## In5P3As2 (Cm), -0.5% uniaxial strain along [001]
r²SCAN results
energy relative to the unstrained cell: 0.220 meV/atom
uniaxial stress, positive in tension: -0.525 GPa

## TiSi3O8 (R3m)
GGA-PBEsol results
volume: 18.8 Å³/atom

## TiNi2Al (Fm-3m)
r²SCAN results
volume: 12.5 Å³/atom

## scandium aluminate (R3c), under uniaxial strain of +2% in the [1-100] direction
GGA-PBEsol results
volume: 9.8 Å³/atom
lab value: unstrained ScAlO3 (Pnma): volume = 9.30 Å³/atom (283 K, diffraction)

## MgPbZnS3 (Imm2), at 6 GPa
GGA-PBE results
longest distance from Mg to its first shell of neighbours: 2.780 Å
change in volume: -7.850 %

## In4SbAs3 (P3m1), +0.8% biaxial strain in the (0001) plane
GGA-PBEsol results
strain normal to the (0001) plane: -0.499 %

## ordered CdSe0.5Te0.5 (P3m1), -1.5% (0001) biaxial strain
LDA results
calculated band gap: 0.00 eV

## Mn2NCl (P3m1)
PET-OMat-S (machine-learned potential) results
lowest optical phonon at the zone centre (negative if imaginary): 73.77 cm⁻¹

## GaBi (P4/nmm)
GGA-PBEsol results
density of states within about 0.4 eV of the Fermi level: 0.334 states/eV per atom

## GeSb2STe3, 2D slab, uniaxially strained in-plane by +1.5%, normal to a shortest lattice vector
HSE03 results
calculated band gap: 0.50 eV

## Co7PtPd6 (P4/mmm)
MACE-MPA-0 (machine-learned potential) results
volume: 13.4 Å³/atom

## TaWC2 (R-3m), +1.2% uniaxial strain along [0001]
PET-OMat-S (machine-learned potential) results
energy relative to the unstrained cell: 1.918 meV/atom
uniaxial stress, positive in tension: 4.552 GPa

## WTaS3Se, 2D slab
GGA-PBE results
density of states within about 0.2 eV of the Fermi level: 0.480 states/eV per atom
mean in-plane Young's modulus of the sheet: 113.9 N/m

## ZrHf2SSe5 (P3m1), under uniaxial strain of +0.5% in the [0001] direction
rVV10 results
energy relative to the unstrained cell: 0.079 meV/atom
uniaxial stress, positive in tension: 0.196 GPa

## CoNiSi (F-43m)
GGA-PBEsol results
density of states within about 0.2 eV of the Fermi level: 1.462 states/eV per atom
mean Fermi velocity: 2.077 10⁵ m/s
spin polarisation near the Fermi level: -59.47 %
largest spin moment on one atom: 0.973 μB

## SnPtTe4 (P-3m1)
PBE+D3(BJ) results
formation energy: -0.27 eV/atom

## GeSi5 (P3m1), under uniaxial strain of +2% in the [0001] direction
GFN1-xTB (tight binding) results
volume: 22.6 Å³/atom

## ordered Ta0.25Nb0.75O2 (P2/m)
PBE+D3(BJ) results
calculated band gap: 0.00 eV

## cubic lanthanum aluminate, (111)-plane biaxial strain: +2.4%, cell clamped out of plane
GW (G0W0@PBE) results
calculated band gap: 4.62 eV
lab value: unstrained LaAlO3 (perovskite, R-3c): band gap = 5.6 eV

## CoNi3Si8 (C2/m), -1% (100) biaxial strain
GGA-PBEsol results
lattice constant a: 12.64 Å
lattice constant b: 3.755 Å
lattice constant c: 6.480 Å
density: 5.042 g/cm³
mean distance to the nearest neighbour: 2.294 Å
shortest distance from Ni to its first shell of neighbours: 2.303 Å

## cubic potassium hexabromostannate, -1% (110) biaxial strain
RPBE results
volume: 36.3 Å³/atom

## ordered Sn0.5Ge0.5S0.5Te0.5 (Cm), -3% [010] uniaxial strain, lateral dimensions fixed
WC results
calculated smallest direct gap: 0.363 eV

## ErNbO4 (Cmmm)
GGA-PBEsol results
largest spin moment on one atom: 2.868 μB

## PbSiP2 (P3m1)
LDA results
remark: doubtful: the gap is so narrow that the bands may be crossed or inverted
calculated band gap: 0.04 eV

## NbW2Mo (Pmmm)
r²SCAN results
density of states within about 0.2 eV of the Fermi level: 0.390 states/eV per atom
mean Fermi velocity: 7.918 10⁵ m/s

## low cristobalite (silica)
PET-OMat-S (machine-learned potential) results
volume: 15.3 Å³/atom
lab value: volume = 14.11 Å³/atom (10 K, diffraction)

## thortveitite-type cadmium pyroarsenate, +1.5% (001) biaxial strain
LDA results
volume: 13.5 Å³/atom
lab value: unstrained Cd2As2O7 (C2/m): volume = 13.55 Å³/atom (293 K, diffraction)

## Sc3TiN4 (Pm-3m), under uniaxial strain of +2% in the [111] direction
GGA-PBE results
remark: doubtful
density of states within about 0.2 eV of the Fermi level: 0.165 states/eV per atom

## PtPd (Imma)
GGA-PBE results
volume: 15.4 Å³/atom

## YAl3O6 (R3)
HSE results
calculated smallest direct gap: 6.838 eV

## Ti2MoPtSi4 (Pm), +3% (001) biaxial strain
WC results
remark: doubtful: the average over energy may be far from the value at the Fermi level itself, and can even change the other way
density of states within about 0.2 eV of the Fermi level: 0.675 states/eV per atom

## RuWMo2 (Fm-3m)
SevenNet-0 (machine-learned potential) results
lowest optical phonon at the zone centre (negative if imaginary): 75.20 cm⁻¹